DFT results

* ordered ZnSe<sub>0.5</sub>Te<sub>0.5</sub>(11-20) slab (R3m), film thickness 4.1 Å: DFT-HSE06 calculated smallest direct gap 3.343 eV; vs measured: bulk ZnSe0.5Te0.5 (alloy, F-43m): band gap = 2.12 eV
* ScAlO<sub>3</sub> (scandium aluminate) (R3c), (11-20) surface, film thickness 7.6 Å: DFT (LDA) calculated band gap 3.62 eV
* CoAgAs<sub>2</sub>(11-20) slab (P-3m1), film thickness 5.7 Å: DFT (LDA) (remark: doubtful: it includes the strain energy of another functional's geometry) surface energy 1.23 J/m2
* Si<sub>3</sub>CO<sub>8</sub> (C2), Al substitutional on Si (site 2 of 2), 1 in every 12 substituted: PBE+D3(BJ) (remark: doubtful: it includes the strain energy of another functional's geometry) substitution energy 1.88 eV
* Zr2AlC MAX phase (P63/mmc), S substituting for C, 1 in 8: DFT-PBEsol lattice constant a 3.322 Å, lattice constant c 14.45 Å, mean distance from the doped site to its 6 nearest neighbours 2.422 Å, change in volume per atom 1.378 %
* MoSSe (P-6m2), As substitutional on Se, biaxial ε<sub>∥</sub> = +2% on (0001), doping level 1/8: PET-OMat-S (machine-learned potential) (remark: doubtful: it includes the strain energy of another functional's geometry) substitution energy 1.26 eV
* Hf<sub>4</sub>Zr<sub>2</sub>CN<sub>5</sub> (Cm): DFT-r2SCAN mean distance from N to its 6 nearest neighbours 2.285 Å, mean distance from C to its 6 nearest neighbours 2.260 Å
* marcasite-type osmium diphosphide(010) slab (Pnnm), film thickness 14.7 Å: DFT-HSE06 electron affinity 4.67 eV
* Ca2Au2Pb (P4/mbm): DFT-PBEsol volume 24.2 Å³/atom; vs measured: volume = 24.72 Å³/atom (293 K, diffraction)
* cristobalite-type BAsO4 (I-4), P substituting for As, 1 in 5: DFT-PBEsol lattice constant a 4.494 Å, lattice constant c 6.791 Å, mean distance from the doped site to its 4 nearest neighbours 1.543 Å, change in volume per atom -1.554 %
* CoNi (R-3m): DFT-PBEsol lattice constant a 2.449 Å, lattice constant c 12.08 Å, density 9.339 g/cm³, mean distance to the nearest neighbour 2.449 Å, shortest distance between two atoms 2.449 Å
* InGaSe3 (R3m), sheet, 3 layers: DFT (LDA) density of states within about 0.2 eV of the Fermi level 0.069 states/eV per atom
* W3MoGeSi7 (Amm2), Hf substituting for W (next to 10 Si), 1 in 6: DFT-PBE lattice constant a 3.258 Å, lattice constant b 6.521 Å, lattice constant c 16.00 Å, mean distance from the doped site to its 10 nearest neighbours 2.687 Å, change in volume per atom 2.091 %
* ordered In<sub>0.5</sub>Ga<sub>0.5</sub>S<sub>0.5</sub>Se<sub>0.5</sub> (Pm): PBE+D3(BJ) energy of formation -0.58 eV/atom
* VNbC<sub>2</sub> (P-6m2), neutral vacancy on the vanadium sublattice, 36-site supercell, all Δμ = 0 relative to the elemental phases: DFT-PBEsol defect formation energy 4.61 eV
* SiC (P63/mmc), neutral Si vacancy, 48-atom cell, C-rich: DFT-PBEsol defect formation energy 3.10 eV
* ordered Sn<sub>0.5</sub>Si<sub>0.5</sub>O<sub>2</sub> (Cmmm), N substitutional on O (next to 1 Si), +0.8% biaxial strain in the (001) plane ({001} in the parent tetragonal cell), 1/16 doping: DFT-PBEsol net spin moment of the cell 1 μB
* Pb5S4Se (I4/mmm): PET-MAD-S 1.6 (machine-learned potential) lowest optical phonon at the zone centre (negative if imaginary) 25.31 cm⁻¹
* Ta<sub>3</sub>CN<sub>2</sub>(010) slab (Amm2), film thickness 9.2 Å: MACE-MPA-0 (machine-learned potential) surface energy 2.33 J/m2
* ordered Ta<sub>0.5</sub>Nb<sub>0.5</sub>As<sub>0.5</sub>P<sub>0.5</sub> (Pc): PET-MAD-S 1.6 (machine-learned potential) volume 16.7 Å³/atom
* Ta<sub>3</sub>Ru<sub>5</sub>B<sub>2</sub> (P4/mbm), Hf substitutional on Ta (8-fold site), 1 in every 12 substituted: DFT-r2SCAN density of states within about 0.4 eV of the Fermi level 0.181 states/eV per atom
* GdCuAs<sub>2</sub> (P4/nmm): DFT-r2SCAN net moment 1.74 μB/atom
* AgCuIn<sub>4</sub> (I422): MACE-MPA-0 (machine-learned potential) volume 21.8 Å³/atom
* ordered Mg<sub>0.5</sub>Zn<sub>0.5</sub>S<sub>0.75</sub>Se<sub>0.25</sub> (P3m1): DFT-PBEsol calculated widest gap near the Fermi level 1.821 eV, calculated gap between filled and empty levels 1.821 eV